Computed values

* Si: the Si(001) surface with 3 N and 2 O added, structure 52b744: our DFT code (PBEsol) energy relative to the starting structure -5.03 eV
* hexagonal ScNbN2 (scandium niobium nitride) (space group P63/mmc): PBE V/N 10.9 Å³ per atom
* Sr-åkermanite (Sr2MgSi2O7) (space group P-421m): r²SCAN magnetization M 0.00 μB/atom
* O3c vacancy with one Y neighbor in HfO2 under Δμ(O) = −3 eV: our DFT code (r²SCAN, Freysoldt) energy depth of the first captured electron 1.70 eV, structural relaxation energy associated with the first electron 1.02 eV
* spinel CaY2S4, point defect H_i: the study of a defect (r²SCAN, against HSE06's band edges) ΔHf of the defect at EF = E_VBM + Eg/2 in its most favorable growth limit 1.06 eV
* MoRuSi (space group Pnma): r²SCAN calculated VBM–CBM gap 0.00 eV
* hexagonal TiVN2 (titanium vanadium nitride) (space group P63/mmc), (10-12) slab: r²SCAN surface formation energy 1.57 J/m2
* tetragonal LaFeCoP2 (lanthanum iron cobalt phosphide) (space group I-4m2): r²SCAN V/N 15.8 Å³ per atom
* LaNdThAl6 (space group P-6m2): r²SCAN formation energy -0.51 eV/atom
* tetragonal LiAgO2 (lithium silver oxide) (space group I4122), (110) slab: r²SCAN+rVV10 ionization potential 5.85 eV
* AcIr2P (space group P6222): PBE calculated VBM–CBM gap 0.00 eV
* CsCuThTe3 (space group Cmcm): the study of doping limits (r²SCAN, against HSE06's band edges) EF − EV at the p-type doping limit -0.54 eV, n-type Fermi-level pinning position below the conduction band edge 0.31 eV
* NbSBr (space group I-4m2): HSE06 calculated VBM–CBM gap 0.74 eV
* orthorhombic KCaP (potassium calcium phosphide) (space group Pnma): r²SCAN+U, at the ground state's structure estimated depth of the Eu²⁺ 5d level below the conduction band minimum 0.38 eV
* monoclinic As2 O7 Ti1 (space group C2): r²SCAN magnetization M 0.00 μB/atom
* orthorhombic TaNbMo intermetallic (space group Fmm2): r²SCAN V/N 17.1 Å³ per atom
* hexagonal As1 N1 Th1 Zn1 (space group P63mc): HSE06+D3 calculated VBM–CBM gap 1.58 eV
* Cr3Si-type Mo3Be, (111) slab: r²SCAN surface formation energy 2.94 J/m2
* Er2Rh2ZnGa3 (space group Cm): r²SCAN formation energy -0.80 eV/atom
* orthorhombic Ni3Al2Si (nickel aluminum silicide) (space group P212121): r²SCAN V/N 11.6 Å³ per atom
* hexagonal Sr2CaH6 (strontium calcium hydride) (space group P-62m): r²SCAN density ρ 3.01 g/cm^3, energy relative to competing phases 14 meV/atom, atomization energy per atom 2.84 eV/atom
* hexagonal BaNbS3 (barium niobium sulfide) (space group P63/mmc), (11-20) slab: r²SCAN work function 4.18 eV
* Ba2AsI (space group R-3m): HSE06 calculated VBM–CBM gap 1.81 eV
* Au on Pd(100) at −2% strain, at 260 K and 0.003 ML/s: PBE barriers and bonds in kinetic Monte Carlo common logarithm of the number of islands per square centimeter 12.71, share of the seed surface remaining bare after 1 ML of growth 3.61 %
* orthorhombic ThGe2 (thorium germanide) (space group Cmcm): r²SCAN formation energy -0.65 eV/atom
* 1T-PtTe2: vdW-DF-cx formation energy -0.38 eV/atom [lab value: formation enthalpy -81 kJ/mol (powder, 298.15 K, calorimetry)]
* monoclinic Li8HgCd3Cl16 (lithium mercury cadmium chloride) (space group Pm): r²SCAN+rVV10 calculated minimum direct band gap 2.70 eV
* monoclinic CaAu intermetallic (space group P21/m): PBE density ρ 7.64 g/cm^3, atomization energy per atom 3.30 eV/atom, density of states at the Fermi level 0.45 per eV per atom
* trigonal PbLa2I2 (lead lanthanum iodide) (space group P-3m1): r²SCAN+rVV10 formation energy -1.38 eV/atom
* Mg-doped (10^16.2 cm⁻³) GaN alloyed with 15% AlN and grown at 1050 °C with an anion share of 1: VASP (PBEsol) acceptor level EA 0.223 eV
* orthorhombic MgRh2Ge (magnesium rhodium germanide) (space group Pnma): r²SCAN density ρ 8.38 g/cm^3, energy relative to competing phases 94 meV/atom, atomization energy per atom 4.66 eV/atom, density of states at the Fermi level 0.48 per eV per atom
* tetragonal HfPdAg intermetallic (space group I4mm): r²SCAN magnetization M 0.00 μB/atom